Computed values

Ru2Nb3O10 (P42/mnm, #136)
functional: r²SCAN
formation energy: -2.3 eV per atom

InAlO3 (Pna21, #33)
functional: HSE06 with spin-orbit coupling where it matters, at 300 K
electron density-of-states effective mass (HSE06): 0.31 m_0

NbPt3 (I4/mmm, #139)
functional: r²SCAN+rVV10
bulk modulus K: 285 GPa

MnRh2GaAl3(01-15) surface (R3m, #160)
functional: r²SCAN
remark: on the second side of (01−15), with the saddle 0.38 eV below the gas
dissociative adsorption barrier of gas-phase H2 (r2SCAN): 0 eV

ThCu4Zn (F-43m, #216)
functional: DFT-LDA
volume per atom: 15 Å³/atom

Ta5Zn(001) surface (P21/m, #11)
functional: r²SCAN
surface energy: 1.3 J/m^2

Sc2ZrN3 (Immm, #71)
functional: r²SCAN
shear modulus of elasticity: 176 GPa
Young's modulus: 421 GPa

Hf3GeB4(11-20) surface (P-6m2, #187)
functional: GGA-PBEsol
electron work function: 3.8 eV

AuSnF9 (P-3, #147)
functional: HSE
computed energy band gap: 3.4 eV

ordered Ga0.75Al1.25O3 (C2/m, #12)
functional: HSE
net magnetization: 0.0 μB/atom

KBa3BiZn2Ge3O14 (P21)
functional: HSE
computed energy band gap: 2.9 eV

Li12HgCd5S12 (C2, #5)
functional: r²SCAN+rVV10
volume per atom: 19 Å³/atom

Ca4SnSe4S (C2/m, #12)
functional: r²SCAN
volume per atom: 26 Å³/atom

Cs4Bi2O5(01-1) surface (P-1, #2)
functional: r²SCAN+rVV10
surface energy: 0.3 J/m^2

β-tin monoselenide (Cmcm, #63)
functional: r²SCAN+rVV10
ρ_calc: 6.18 g/cm3
decomposition energy (negative if stable): 19 meV per atom
crystal binding energy relative to isolated atoms: 3.52 eV per atom
expt.: SnSe (Pnma): density = 6.179 g/cm³, cohesive energy = 619 kJ/mol (heats of formation)

Y7N3Te6 (P-31m, #162)
functional: r²SCAN+rVV10
formation energy: -1.5 eV per atom

MnIn23As8Se23Br(021) surface (Cm, #8)
functional: r²SCAN+rVV10
remark: perhaps lowered by a distortion
surface energy: 0.6 J/m^2

Ca8(OH)14Te·H2O (Cm, #8)
functional: r²SCAN+rVV10
net magnetization: 0.0 μB/atom

chalcostibite copper antimony disulfide (Pnma, #62)
functional: r²SCAN+rVV10
formation energy: -0.3 eV per atom
expt.: formation enthalpy = -126.9 kJ/mol (powder, 298 K, EMF with a Cu+ solid electrolyte)

TiNb3Re2B4 (Amm2, #38)
functional: r²SCAN
ρ_calc: 10.46 g/cm3
decomposition energy (negative if stable): -22 meV per atom
crystal binding energy relative to isolated atoms: 7.18 eV per atom
electronic DOS g(E_F): 0.31 per eV per atom

NiIrSi4 (P4/mmm, #123)
functional: r²SCAN
net magnetization: 0.0 μB/atom

Nb2Mo3O14 (Imm2, #44)
functional: HSE
computed energy band gap: 2.5 eV

CoPdPt2(203) surface (P4/mmm, #123)
functional: r²SCAN
surface energy: 1.8 J/m^2

LiMnP3O9 (P212121, #19)
functional: r²SCAN
formation energy: -2.4 eV per atom